Within PBEsol+D3(BJ), the BiSeCl (010) surface in Pnma (6.2 Å film) (remark: doubtful: it includes the strain energy of another functional's geometry) is found to have a γ_surf of 0.63 J m-2.
the RuNiSi2 (001) surface in P2_1 (9.1 Å film) was studied in DFT (PBE) (remark: doubtful: it includes the strain energy of another functional's geometry), where its γ_surf equals 1.82 J m-2.
N_O (next to 3 Sc) in InScCdO4 in R3m (1 in 16) was studied in DFT (PBEsol), where its total magnetic moment per cell equals 1 μ_B and its max. atomic spin moment m_s equals 0.544 μ_B.
An isolated sheet of graphite (C) in P6_3/mmc (2 layers) was studied in revTPSS (remark: doubtful), where its WF equals 4.18 eV. In experiments on C (graphene, P63/mmc), the work function is 4.6 eV (monolayer).
the wurtzite SiC (10-10) surface (5.4 Å film, hydrogen-capped) was studied in DFT (PBE), where its EA equals 1.63 eV.
Within MACE-MPA-0 (machine-learned potential), Al2GaB3N3P3 in P31m is found to have a bulk modulus of 118 GPa.
Within DFT-LDA, the YVAs4 (100) surface in Pmn2_1 (7.1 Å film) is found to have a density of states N(E) averaged over approximately E_F ± 0.2 eV of 0.563 states/eV per atom.
the Hf3Ge2 (100) surface in P4/mbm (3.6 Å film) was studied in r2SCAN meta-GGA, where its density of states N(E) averaged over approximately E_F ± 0.2 eV equals 1.272 states/eV per atom.
W3MoO12 in P4mm was studied in DFT (PBEsol), where its lattice parameter a equals 5.320 Å and its lattice parameter c equals 7.877 Å.
WZ InP was studied in Vashishta (force field), where its volume equals 25.8 A^3/atom. Measurements on InP (F-43m) find a volume of 25.03 Å³/atom (diffraction).
the wurtzite AlAs (11-20) surface (10.0 Å film) was studied in HSE06@PBE, where its computed minimum vertical band gap equals 2.415 eV. When bulk AlAs (zinc blende, F-43m) is measured, the smallest direct gap is 2.9 eV (photoresponse of surface barrier contact).
Within PBE+D3(BJ), Se_Te in MoSTe in P-3m1 (1 in 8) is found to have a ΔE_sub of -0.77 eV.
HfTiSi2 in Pmc21 was studied in optB88-vdW (remark: doubtful: it includes the strain energy of another functional's geometry), where its ΔE_f equals -0.69 eV/atom.
the Ta2AsP (010) surface in Imm2 (6.8 Å film) was studied in DFT (PBE), where its average nearest-neighbour interatomic distance equals 2.524 Å, its z_max − z_min of the slab's atomic positions equals 5.678 Å and its minimum distance between any two atoms equals 2.485 Å.
Within HSE06@PBE, an isolated sheet of MoSSe in P-3m1 (4 layers) is found to have a computed energy gap of 1.17 eV. In experiments on MoSSe (P3m1), the optical gap is 1.78 eV (film, 1 layer, 0 K, photoluminescence of the neutral exciton).
Within revPBE+D3(BJ), trigonal Mg3Bi2 is found to have a ΔE_f of -0.18 eV/atom. Experiment gives Mg3Bi2 (P-3m1) a formation enthalpy of -155 kJ/mol (La2O3 type (D5_2), 298 K).